C15 NbCr2: theory against experiment

### Lattice constant a
| source | value | notes |
|---|---|---|
| experiment | 6.974 Å | diffraction |
| experiment | 6.991 Å | C15 |
| rev-vdW-DF2 | 6.906 Å | calculated |
| optB86b-vdW | 6.902 Å | calculated |
| B3LYP | 6.936 Å | calculated |
| hybrid DFT (HSE06) | 6.87 Å | calculated |
| DFT (LDA) | 6.815 Å | calculated |
| vdW-DF-cx | 6.878 Å | calculated |
| r²SCANh | 6.89 Å | calculated |
| PBE0 | 6.87 Å | calculated |
| r²SCAN-L | 6.932 Å | calculated |
| vdW-DF2 | 7.063 Å | calculated |
| DFT-PBE | 6.943 Å | calculated |
| RPBE | 6.988 Å | calculated |
| DFT (r2SCAN) | 6.914 Å | calculated |
| BEEF-vdW | 6.957 Å | calculated |

### Formation energy
| source | value | notes |
|---|---|---|
| experiment | -20.9 kJ/mol, or -0.0722 eV/atom | formation enthalpy, cubic, 298 K |
| r²SCAN0 | 0.771 eV/atom | calculated |
| HSE06+D3 | 0.615 eV/atom | calculated |
| PBE0 | 0.697 eV/atom | calculated |
| hybrid DFT (HSE06) | 0.696 eV/atom | calculated |
| BEEF-vdW | -0.014 eV/atom | calculated |
| DFT (LDA) | -0.017 eV/atom | calculated |
| DFT (r2SCAN) | 0.151 eV/atom | calculated |
| DFT-PBE | -0.035 eV/atom | calculated |
| PET-OMat-S (machine-learned potential) | -0.043 eV/atom | calculated |
| RPA, on the r²SCAN structure | -0.07 eV/atom | calculated |
| optB86b-vdW | -0.026 eV/atom | calculated |
| HSEsol | 0.58 eV/atom | calculated |
| DFT-PBEsol | -0.034 eV/atom | calculated |
| B3LYP | 0.519 eV/atom | calculated |